Computed values

## RuCS (Pmn2_1, orthorhombic), under biaxial strain of -1.2% in the (100) plane
PET-MAD-S 1.6 (machine-learned potential) results
atomic volume: 11.6 Å3/atom

## indium gallium oxide (InGaO3) (R3c, rhombohedral), ordered, space group R3, 100% unlike pairs
PBE results
atomic volume: 11.5 Å3/atom
observed: InGaO3 (P63/mmc): volume = 11.42 Å³/atom (diffraction)

## lead magnesium sulfide (PbMgS2) (R3m, rhombohedral)
rev-vdW-DF2 results
atomic volume: 28.1 Å3/atom

## WSbI (P-6m2)
rev-vdW-DF2 results
atomic volume: 24.2 Å3/atom

## B1 NdTe
MACE-MPA-0 (machine-learned potential) results
atomic volume: 32.1 Å3/atom
observed: volume = 30.50 Å³/atom (diffraction)

## Fe-Co-Ni compound Fe14CoNi (Cmmm, orthorhombic), under biaxial strain of +2% in the (001) plane
SevenNet-0 (machine-learned potential) results
atomic volume: 11.9 Å3/atom

## strontium silver silicide (SrAg2Si2) (I4/mmm, tetragonal), under biaxial strain of +1% in the (001) plane
PBEsol results
atomic volume: 19.7 Å3/atom
observed: unstrained SrAg2Si2 (I4/mmm): volume = 20.11 Å³/atom (diffraction)

## tungsten chromium oxide (W2CrO9) (P4/mmm, tetragonal)
r2SCAN results
atomic volume: 13.3 Å3/atom

## Sc2CS (P3m1, trigonal), under biaxial strain of -0.75% in the (0001) plane
PET-OMat-S (machine-learned potential) results
atomic volume: 20.0 Å3/atom

## Ni-Cu-Al compound NiCu2Al3 (Fmm2, orthorhombic)
PBE results
atomic volume: 14.8 Å3/atom

## Sn3Si2C3 (Amm2, orthorhombic), external pressure of 6 GPa
PET-OMAD-S (machine-learned potential) results
atomic volume: 16.5 Å3/atom

## alpha-CsPbI3 (Pm-3m, cubic)
PBEsol results
atomic volume: 49.1 Å3/atom
observed: CsPbI3 (Pnma): volume = 44.39 Å³/atom (293 K, diffraction)

## fluorite-type NiSi2, external pressure of 8 GPa
PBEsol results
atomic volume: 12.5 Å3/atom
observed: NiSi2 (Fm-3m) at ambient pressure: volume = 13.17 Å³/atom (diffraction)

## Sb2S2Te (I4/mmm, tetragonal)
PET-MAD-S 1.6 (machine-learned potential) results
atomic volume: 25.6 Å3/atom

## hexagonal TaB2
PBE results
atomic volume: 9.2 Å3/atom
observed: volume = 8.81 Å³/atom (diffraction)

## iridium cobalt nickel silicide (IrCoNiSi6) (I4mm, tetragonal), external pressure of 6 GPa
SevenNet-0 (machine-learned potential) results
atomic volume: 13.5 Å3/atom